- Sc2Zr2N3, (001)-cut slab, about 11 Å thick (on the ordered crystal's own axes): DFT (LDA) calculated band gap 0.00 eV
- (010)-oriented Al3BNP3 surface (space group No. 8), 3.5 Å film: hybrid DFT (HSE06) calculated band gap 3.03 eV
- GaSnBi, (110)-cut slab, about 12 Å thick: hybrid DFT (HSE06) calculated band gap 0.00 eV
- (001)-oriented Te surface (space group No. 221), 13.0 Å film: DFT (r2SCAN) calculated band gap 0.00 eV; vs experimental value: bulk Te (P3121): band gap = 0.33 eV